DFT results

formula, symmetry, case, functional, remark, result, lab value
β-ZrNCl, -, -, "a calculation of effective masses (r²SCAN on HSE06+D3's structure, without spin-orbit coupling)", or more, effective electron mass mn* in the direction of largest mass 50 m_0, -
bismuthinite (Bi2S3), -, -, r²SCAN+rVV10, -, crystal density 6.81 g cm⁻³; E_compound − E_competing phases -83 meV atom⁻¹; energy of cohesion 3.32 eV atom⁻¹, "density = 6.643 g/cm³ (bismuthinite, native mineral, specific gravity), cohesive energy = 1393.7 kJ/mol, or 2.8889 eV per atom (298 K, standard enthalpy of atomisation)"
antiperovskite Lu3InN, Pm-3m, -, GGA-PBEsol, -, mean atomic volume 19.7 Å^3/atom, volume = 20.39 Å³/atom (diffraction)
K2TaMo5S6, Pm, -, "r²SCAN+rVV10, from the Fermi surface", -, ⟨ωp⟩ 1.93 eV, -
MgBe2F6, C2, -, r²SCAN, -, crystal density 2.26 g cm⁻³; E_compound − E_competing phases 65 meV atom⁻¹; energy of cohesion 5.17 eV atom⁻¹, -
Ir3Te5Se, R3, -, r²SCAN, -, mean atomic volume 24.3 Å^3/atom, -
Li3TlHgTe3, Pmm2, -, r²SCAN+rVV10, -, frequency of the lowest-lying optical mode 6 cm-1; max. Gamma-point phonon frequency (incl. LO/TO splitting) 353 cm-1; frequency of Tl vibrating in phase with its periodic images 30 cm-1, -
CaZn2N2, P-3m1, -, HSE, -, computed energy gap 1.95 eV, "band gap = 1.92 eV (trigonal, isostructural to CaMg2N2, ceramic, 300 K, photoluminescence)"
CaLaMg2, Fm-3m, -, linear response in PBEsol, -, electron-phonon coupling constant λ 0.43, -
NaScS2, R-3m, -, HSE, -, mean atomic volume 20.1 Å^3/atom, -
Sc2TcCo, Fm-3m, -, r²SCAN, -, computed energy gap 0.00 eV, -
YIr3GaSi, C2/m, -, GGA-PBEsol, -, frequency of the lowest-lying optic mode at the zone centre 48 cm-1; ω_max(Γ) without LO-TO splitting 478 cm-1; frequency of Y vibrating in phase with its periodic images 113 cm-1, -
P2O5, Fdd2, -, HSE, -, computed energy gap 7.63 eV, P2O5 (amorphous): optical gap = 8.6 eV (UV absorption edge)
Li3MnCuAs2, Pmm2, -, HSE, -, computed energy gap 1.52 eV, -
Ba2Pt2S, R-3m, -, HSE, -, computed energy gap 0.81 eV, -
KCuThTe3, Cmcm, -, r²SCAN, -, ΔEf -1.18 eV atom⁻¹, -
Te2Se, C2, -, optB86b-vdW, -, mean atomic volume 30.1 Å^3/atom, -
ScRh3C, Pm-3m, -, r²SCAN, -, ΔEf -0.55 eV atom⁻¹, -
Cu6S5, R-3, -, r²SCAN, -, magnetic moment per atom 0.00 μ_B/atom, -
Na2Hg3PbBi4, P4/mmm, -, r²SCAN+rVV10, -, solar absorption efficiency of a flat surface 27 %; plasmonic figure of merit −ε′/ε″ at 633 nm 0.91; R at 633 nm 69 %; visible light transmittance of a film 10 nm thick 24 %; polarised reflectance contrast ΔR at 633 nm 34 points; ratio of the second-largest to the largest principal plasma energy 1, -
ScNiC2, P4/nmm, -, "PBEsol, quasi-harmonic to first order", -, orientationally averaged linear TEC α at T = 300 K (GGA-PBEsol) 9.0 ×10⁻⁶ K⁻¹; DFT-PBEsol average linear TEC in the range 300–1000 K 10.5 ×10⁻⁶ K⁻¹; GGA-PBEsol mean Grüneisen coefficient at 300 K 1.68, -
CsCl-type LiAg, Pm-3m, compare: structure, DFT-LDA, -, volume V calculated within the local density approximation (LDA) 14.14 Å^3/atom; E_f (LDA) -0.218 eV atom⁻¹, volume = 15.90 Å³/atom (diffraction)
MoPtSi, Pnma, -, r²SCAN, -, ΔEf -0.50 eV atom⁻¹, -
CsPbPS4, Pnma, -, r²SCAN+rVV10, -, magnetic moment per atom 0.00 μ_B/atom, -